DFT results

We ran VASP (PBEsol) on GeSi:Ga (50% Si, N_Ga = 10^17.9 cm⁻³, T_growth = 750 °C) and found that its log10 of the hole concentration in cm⁻³ is 18.23, its acceptor level measured from the valence-band edge is 0.0221 eV, its decimal logarithm of the solubility in atoms per cubic centimetre is 20.52 and its dopant chemical potential relative to saturation is -0.842 eV.

When Pt2RhNi2 [P4/m, No. 83] is calculated with DFT (r2SCAN), the average volume per atom is 13.3 Å³/atom.

When CaBa2LiH7 [P1, No. 1] is calculated with DFT (r2SCAN), the formation energy from the elements is -0.51 eV/atom.

We ran DFT-PBE on the (101) surface plane of Ru2LaB2 [Fddd, No. 70] and found that its electron work function is 3.53 eV.

When BaPd2Si [Pmmn] is calculated with DFT-PBEsol, the formation energy from the elements is -0.73 eV/atom.

We ran PBE bands corrected to HSE06 with PBE electron-phonon scattering, in energy-diffusion and device equations on a 40 µm film of 4H-polytype SiC doped to 2 × 10¹⁵ per cm³ and found that its electrical breakdown voltage is 3840 V.

When 3R-Lu2CCl2 is calculated with optB86b-vdW, the magnetic moment per atom is 0.00 μ_B/atom.

We ran vdW-DF-cx on Li2PdCl6 [C2/m] and found that its crystallographic density Dx is 2.64 g/cm3 and its energy relative to competing phases is 66 meV per atom.

We ran DFT-PBE on BaThIr7 [R-3m] and found that its magnetic moment per atom is 0.00 μ_B/atom.

We ran DFT-PBE on Re2Hf [P63/mmc, No. 194] and found that its formation energy from the elements is -0.39 eV/atom.

We ran DFT (r2SCAN) on trinickel boride [I-4, No. 82] and found that its magnetic moment per atom is 0.00 μ_B/atom.

We ran DFT (r2SCAN) on CsGaH2 [Pnma] and found that its average volume per atom is 22.3 Å³/atom.

When fourfold F beside Sn in polar HfO2 at Δμ(O) = −2 eV is calculated with VASP (PBEsol, Makov-Payne), the thermal trap depth (1st electron) is 1.28 eV, the relaxation energy for the first trapped electron is 1.11 eV and the optical depth of the first trapped electron is 2.39 eV.

We ran hybrid DFT (HSE06) on Ag2LiI3 [Imm2, No. 44] and found that its calculated minimum vertical gap between the valence and conduction bands is 3.22 eV.

When LaCsSe2 [R-3m, No. 166] is calculated with r2SCAN+rVV10, the average volume per atom is 35.7 Å³/atom.

When the S_Cl defect in potassium hexachlorohafnate(IV) [I4/m, No. 87] is calculated with r2SCAN+rVV10, the full width at half maximum (FWHM) of the emission band at room temperature is 0.66 eV and the Huang–Rhys parameter S of the defect center is 63.7.

We ran DFT (r2SCAN) on the Vac_O⁰ defect in zirconium pyrovanadate [Pa-3, No. 205] (oxygen chemical potential at its upper limit) and found that its energy of formation is 4.95 eV.

We ran DFT (r2SCAN) on caesium hexafluoroantimonate [R-3, No. 148] and found that its average volume per atom is 18.1 Å³/atom. When it is measured, the volume is 18.62 Å³/atom (diffraction).

When the (0001) surface plane of PbPt2Cs [P63/mmc, No. 194] is calculated with r2SCAN+rVV10, the surface energy per unit area is 0.35 J/m2.

When Gd2Be2O5 [C2/c] is calculated with DFT (r2SCAN), the average volume per atom is 10.5 Å³/atom.

When cubic potassium hexahydridosilicate [Fm-3m, No. 225] is calculated with DFT (r2SCAN), the average volume per atom is 13.0 Å³/atom.

We ran r2SCAN+rVV10 on ThOI2 [R3m, No. 160] and found that its energy barrier for interlayer sliding is 1.08 meV/Å².

When Si: the Si(001) surface with 1 C, 2 Si and 2 H added, structure 3e83ef is calculated with our DFT code (PBEsol), the E − E_start is -1.97 eV.

When Ru2AcB2 [Fddd, No. 70] is calculated with DFT (r2SCAN), the average volume per atom is 15.7 Å³/atom.

We ran DFT (r2SCAN) on interstitial H in UNi2Si2 [I4/mmm] and found that its interstitial hydrogen binding energy is -0.36 eV, its relaxation volume of one H interstitial is 2.4 Å^3 and its net spin moment change of the simulation cell after inserting one hydrogen atom is 0.15 μ_B.

When PdRb2S2 [Immm, No. 71] is calculated with r2SCAN+rVV10, the crystallographic density Dx is 4.39 g/cm3, the energy relative to competing phases is -70 meV per atom and the cohesive energy of the solid is 3.52 eV/atom.

We ran DFT (r2SCAN) on Ba3PbNd8Pd4O20 [I4/m] (no spin) and found that its average volume per atom is 15.0 Å³/atom.

When the (0001) surface of KLaPt4 [R-3m] (another cut) is calculated with r2SCAN+rVV10, the surface energy per unit area is 1.00 J/m2.

When GaSb containing 10^20.3 Cd atoms/cm³, grown at 700 °C and anion richness 0.8 (0 = anion-poor, 1 = anion-rich) is calculated with VASP (PBEsol with hybrid band edges), the log10 of the hole concentration in cm⁻³ is 20.28, the decimal logarithm of the solubility in atoms per cubic centimetre is 19.97 and the dopant chemical potential relative to saturation is 0.175 eV.

We ran hybrid DFT (HSE06) on LiBiOCl2 [P4/nmm] and found that its calculated minimum vertical gap between the valence and conduction bands is 3.73 eV.

We ran VASP (PBE, rigid bands) on a H/Ge2Si1/H film with a 2D electron concentration of 6×10¹² cm⁻² at a strain of +1% and found that its energy-gap Stark shift is 49 meV, its Vg is 1.42 V and its SiO₂-equivalent thickness of the total gate capacitance is 2.07 nm.

When the (10-14) surface plane of ZrKSe2 [R-3m, No. 166] is calculated with DFT-PBE, the electron work function is 2.91 eV.